compound & space group & case & experiment & theory & result \\
\hline
Br3CsGa & C2/m & - & - & DFT-r2SCAN & mean distance between the cesium site and the 9 closest atoms 3.835 Å \\
Cu3VS3Se & R3m & - & - & r2SCAN+SOC & formation energy from the elements -0.70 eV atom⁻¹ \\
HfZrSe2Te2 & P-6m2 & - & - & rVV10 & single-crystal elastic constant C44 4.09 GPa; Voigt-Reuss-Hill Poisson ratio ν_VRH 0.345 \\
Hf2N2Se & Immm & - & - & DFT-HSE06 & theoretical band gap 2.92 eV \\
AlCuNiTa & F-43m & on the lattice of TaIrCuAl & - & PBEsol+DMFT & theoretical band gap 0.00 eV \\
C15 Co2Ta & - & - & - & DFT-r2SCAN & formation energy from the elements -0.12 eV atom⁻¹ \\
BaPdSi2Sn & I4mm & +4.5% shear strain between [001] and [110] & - & LAK & density of states within about 0.2 eV of the Fermi energy 0.345 states/eV per atom \\
LiCl & F-43m & - & LiCl (Fm-3m): volume = 17.00 Å³/atom (diffraction) & DFT-HSE06 & volume 20.6 Å^3/atom \\
C2InKO6 & R-3 & -0.8% biaxial strain in the (0001) plane & - & DFT (LDA) & theoretical band gap 3.61 eV \\
ordered Cd0.25Zn0.75S0.75Te0.25 & P3m1 & - & - & DFT-r2SCAN & CBM effective mass 0.16 m_e \\
InB4N5 & I-4m2 & - & - & DFT-HSE06 & volume 7.3 Å^3/atom \\
CdCN2 & P21/c & on the lattice of HgCN2 & - & HSE12 & theoretical band gap 3.31 eV \\
Hg5Se2Te4Zn & P3m1 & - & - & r2SCAN+SOC & formation energy from the elements -0.29 eV atom⁻¹ \\
TaV2Si6 & C222 & - & - & PBEsol+DMFT & largest screened d-shell local moment in the paramagnetic phase 0.182 μ_B; largest instantaneous d-shell moment m_inst 1.839 μ_B; effective mass enhancement 1.162 \\
Li4HgN2 & R-3m & - & - & DFT-PBEsol & formation energy from the elements -0.33 eV atom⁻¹ \\
CaCoFePSi & Imm2 & - & - & DFT-HSE06 & theoretical band gap 0.00 eV \\